{"compound": "ScTaRuIn", "space_group": "P4mm", "method": "SCAN", "atomic volume [Å³/atom]": 18.4}
{"compound": "Pd6Cu2B", "space_group": "Fm-3m, #225", "method": "LDA", "remark": "doubtful: it includes the strain energy of another functional's geometry", "ΔHf [eV atom⁻¹]": -0.10}
{"compound": "NaLiTiTeO6", "space_group": "R3", "method": "DD-PBE0", "onset energy of strong light absorption (abs. coeff. 10/μm) [eV]": 6.176, "reflectance R at λ = 589 nm [%]": 8.646, "n at 589 nm": 1.833, "optical extinction coefficient at a wavelength of 589 nm": 0.000, "n at 193 nm": 2.581, "optical extinction coefficient at a wavelength of 193 nm": 0.439}
{"compound": "Sr6AsP2At3", "space_group": "C2/m, #12", "system": "uniaxial strain ε = +2% along [100]", "method": "r2SCANh", "calculated Eg^dir [eV]": 2.469}
{"compound": "BaZnCd6", "space_group": "P4/mmm, #123", "system": "(110) in-plane biaxial strain of +2%, no out-of-plane cell relaxation", "method": "LDA", "electronic DOS in a window of about ±0.2 eV centered on the Fermi energy [states/eV per atom]": 0.452, "strain energy per atom [meV atom⁻¹]": 7.533, "mean in-plane stress (negative in compression) [GPa]": 2.400}
{"compound": "C3Cl3BrN2S3", "space_group": "P21/m", "method": "rVV10", "hole effective mass mh* harmonically averaged over directions [m_0]": 2.932, "Voigt–Reuss–Hill shear modulus [GPa]": 5.86, "polycrystalline Young's modulus (Hill) [GPa]": 15.37, "ν (Hill average)": 0.310}
{"compound": "Zr5Ru4Co", "space_group": "P4/mmm", "method": "PBEsol", "mass density [g/cm^3]": 9.197, "mean nearest-neighbor separation [Å]": 2.778, "lattice parameter along the a axis [Å]": 3.227, "lattice parameter c [Å]": 15.94, "mean first-shell distance ⟨R⟩ for the Ru site [Å]": 2.907}
{"compound": "TiO2-II", "space_group": "Pbcn, #60", "method": "r²SCAN", "lattice parameter along the a axis [Å]": 4.549, "lattice constant b [Å]": 5.515, "lattice parameter c [Å]": 4.909, "mass density [g/cm^3]": 4.307, "mean nearest-neighbor separation [Å]": 1.881, "experiment": "a = 4.531, b = 5.501, c = 4.906 Å (powder, on the paper's own axes), density = 4.329 g/cm³ (TiO2 II (α-PbO2 type))"}
{"compound": "Bi4As2Te3", "space_group": "P-3m1, #164", "method": "rVV10", "C44 [GPa]": 29.13, "ν (Hill average)": 0.245}
{"compound": "La2YCu3O6", "space_group": "C2/m, #12", "method": "PBEsol", "remark": "doubtful", "hole effective mass mh* harmonically averaged over directions [m_0]": 1.853}
{"compound": "InAl3AsPSb2", "space_group": "I212121, #24", "method": "r²SCAN", "atomic volume [Å³/atom]": 26.8}
{"compound": "W2Nb", "space_group": "Cmcm", "method": "r²SCAN", "mass density [g/cm^3]": 15.45, "mean nearest-neighbor separation [Å]": 2.738, "lattice parameter along the a axis [Å]": 3.201, "lattice constant b [Å]": 13.64, "lattice parameter c [Å]": 4.534, "mean Nb-site bond distance (CN = 8) [Å]": 2.794}
{"compound": "Ba5Cr2V3O14", "space_group": "P1", "method": "PBE+U", "largest on-site spin moment [μ_B]": 1.990}
{"compound": "UGa2", "space_group": "P6/mmm, #191", "method": "PBEsol+SOC", "remark": "doubtful: the cell's symmetry or starting geometry may have kept it from a lower structure", "electronic DOS in a window of about ±0.2 eV centered on the Fermi energy [states/eV per atom]": 1.615, "largest on-site spin moment [μ_B]": 1.710, "max. abs. orbital moment on a single atom [μ_B]": 1.031, "experiment": "ordered moment = 3 μB (for U, neutron diffraction)"}
{"compound": "YGa3", "space_group": "Pm-3m, #221", "method": "r²SCAN", "electronic DOS in a window of about ±0.2 eV centered on the Fermi energy [states/eV per atom]": 0.384, "average vF [10⁵ m/s]": 8.062}
{"compound": "Ta2SnO6", "space_group": "C2/m, #12", "method": "DD-RSH-CAM", "calculated Eg^dir [eV]": 4.171}
{"compound": "Si3CO8", "space_group": "C2, #5", "method": "WC", "remark": "doubtful", "hole effective mass mh* harmonically averaged over directions [m_0]": 5.828}
{"compound": "C6H9AlF3NO", "space_group": "P21/c, #14", "method": "optPBE-vdW", "atomic volume [Å³/atom]": 10.0}
{"compound": "WP4", "space_group": "C2/c, #15", "method": "HSE06", "electronic DOS in a window of about ±0.2 eV centered on the Fermi energy [states/eV per atom]": 0.044}
{"compound": "Sc2InGaO6", "space_group": "R-3, #148", "system": "R-3 chemical order, 67% hetero-pairs", "method": "TPSS", "calculated bandgap energy [eV]": 3.62}
{"compound": "Ga3PAsSb", "space_group": "P3m1, #156", "method": "PBEsol", "remark": "without LO-TO splitting", "highest Γ-point phonon frequency [cm⁻¹]": 348}
{"compound": "ScPd2", "space_group": "Fd-3m", "method": "r²SCAN", "mass density [g/cm^3]": 8.276}
{"compound": "Zr2MoGe2Si4", "space_group": "C2, #5", "system": "at p = 6 GPa", "method": "r²SCAN", "electronic DOS in a window of about ±0.2 eV centered on the Fermi energy [states/eV per atom]": 0.234}
{"compound": "LaPtPb2Si", "space_group": "I4mm, #107", "system": "uniaxial strain ε = +1.2% along [110]", "method": "PBEsol", "atomic volume [Å³/atom]": 24.2}
{"compound": "Ag3Cd", "space_group": "Pm-3m", "method": "optPBE-vdW", "bulk elastic modulus [GPa]": 80}
{"compound": "SnTiPtSe6", "space_group": "P-31c", "method": "PET-OMat-S (machine-learned potential)", "remark": "doubtful: it includes the strain energy of another functional's geometry", "ΔHf [eV atom⁻¹]": -0.56}
{"compound": "CoPS3", "space_group": "C2/m, #12", "method": "rev-vdW-DF2", "atomic volume [Å³/atom]": 17.3}
{"compound": "LaOsAl4", "space_group": "Pmma", "system": "+2.4% biaxial strain in the (010) plane", "method": "PBEsol", "atomic volume [Å³/atom]": 19.6}
{"compound": "Mg2Pb5S5Se2", "space_group": "Cm, #8", "system": "uniaxial strain ε = -3% along [010]", "method": "HSE06", "calculated bandgap energy [eV]": 0.82}
{"compound": "BaSn2O3", "space_group": "C2/c, #15", "method": "MACE-MPA-0 (machine-learned potential)", "remark": "without LO-TO splitting", "highest Γ-point phonon frequency [cm⁻¹]": 560}
{"compound": "RuNiCu5Al", "space_group": "Pmm2, #25", "system": "at p = 2 GPa", "method": "PBEsol", "atomic volume [Å³/atom]": 11.7}
{"compound": "tetragonal CaTiO3 perovskite", "system": "uniaxial strain ε = -1.5% along [110]", "method": "r²SCAN", "minimum optical phonon frequency ω_min at the Γ point (imaginary modes negative) [cm⁻¹]": -100.1}